First-principles data

| crystal | space group | system | method | remark | result | observed |
|---|---|---|---|---|---|---|
| ordered MoS₀.₇₅Se₁.₂₅ | P3m1 | +1.6% biaxial strain in the (0001) plane | PBE+D3(BJ) | - | average volume per atom 19.3 Å3/atom | - |
| TiSi | Cmmm | +2% uniaxial strain along [001] | DFT (PBE) | - | density of states within about 0.2 eV of the Fermi energy 0.559 states/eV per atom; ⟨vF⟩ 4.680 10⁵ m/s | - |
| ordered Sn₀.₅Ge₀.₅O₂ | Pmn2₁ | - | revPBE+D3 | - | theoretical lowest direct band-gap energy E_dir 0.642 eV | - |
| AgLiF₄ | P2₁/c | - | PBE+D3 | - | theoretical band gap Eg 1.65 eV | - |
| Ba2TiRuO6 | P4/mmm | +1.5% biaxial strain in the (100) plane | rSCAN | doubtful | magnetization M 0.20 μB per atom | - |
| GeSSe | - | 2D form, -1.5% biaxial strain in its plane | hybrid DFT (HSE06) | doubtful | electron affinity (EA) 5.61 eV | - |
| BiI₃ | C2/m | - | PET-OMat-S+D3(BJ) (machine-learned potential) | - | average volume per atom 42.5 Å3/atom | BiI3 (R-3): volume = 42.23 Å³/atom (diffraction) |
| ordered Cd₀.₂₅Zn₀.₇₅Te | Pm | - | DFT (PBE) | - | theoretical band gap Eg 1.09 eV | - |